r2SCAN run on Ge2Se3 (P21/c) finished: net magnetization = 0.00 μB per atom
HSE06 run on K2Li2SnTe4 (Fmm2) finished: calculated minimum direct band gap = 1.93 eV, calculated Eg^SOC = 1.56 eV
r2SCAN run on tetragonal Al2ScSi(111) surface (P4/mmm) finished: surface energy per unit area = 0.86 J m⁻²
the study of doping limits (r²SCAN+rVV10, against HSE06's band edges) run on cubic TiCu3LiSe4 (P-43m) finished: n-type doping limit below the CBM = 1.06 eV, p-type doping limit above the VBM = -0.32 eV, lower of the n-type and p-type doping limits = -0.32 eV
HSE06 run on tetragonal Ba6Al2O10 (I4/m) finished: calculated VBM–CBM gap = 3.82 eV
r²SCAN+rVV10 run on cubic TiHf3Sr4O12(100) surface (Im-3m) finished: surface energy per unit area = 1.40 J m⁻²
r²SCAN+rVV10 run on tetragonal GaRhSc2 (P4/mmm) finished: rigidity modulus = 45 GPa, Young's modulus = 120 GPa
r2SCAN run on tetragonal Al6HfLi(001) surface (P4/mmm) finished: work function = 3.87 eV
r²SCAN+rVV10 run on tetragonal SnGeC2 (I-42d), no spin finished: volume = 13.8 Å³ per atom
r²SCAN0 run on monoclinic TiMgDy2O6 (P2_1/c) (remark: 4f levels left out) finished: calculated minimum direct band gap = 6.34 eV
r2SCAN run on hexagonal AlIrU (P-62m) finished: maximum on-site magnetic moment = 1.98 Bohr magnetons, Js = 0.00 T, modulus of the electron spin polarization P(EF) = 0.00 %, energy of the lowest non-ferromagnetic order relative to the ferromagnetic state = -6 meV per magnetic atom; vs experimental value: ordered moment 0.93 μB (for U, neutron diffraction), net moment 0.32 μB/atom (at a low temperature, by magnetisation measurements, on a single crystal)
r²SCAN+rVV10 run on orthorhombic InCs3As2 (Ibam) finished: net magnetization = 0.00 μB per atom
r2SCAN run on cubic Pd3AgS4 (Pm-3n) finished: density = 6.42 g cm⁻³, decomposition energy (negative if stable) = 119 meV/atom, cohesive energy per atom = 3.62 eV/atom, total density of states (TDOS) at EF = 0.56 per eV per atom
r2SCAN run on orthorhombic Al2IrGd (Cmcm) finished: elongation of the Wulff polyhedron = 1.01, Wulff shape flatness = 1.19, fraction of the Wulff shape covered by the predominant {hkl} family = 26 %, mean specific surface energy of the Wulff polyhedron = 1.49 J m⁻², formation energy at a particle size of 5 nm = -0.664 eV/atom, sphericity of the Wulff shape = 0.95
r2SCAN run on Ti6Ga2N (P4/mmm), neutral N vacancy finished: total magnetic moment change ΔM upon vacancy formation = 1.79 Bohr magnetons
r²SCAN+rVV10 run on CaIn2Te4 (R-3m), no spin finished: calculated VBM–CBM gap = 0.40 eV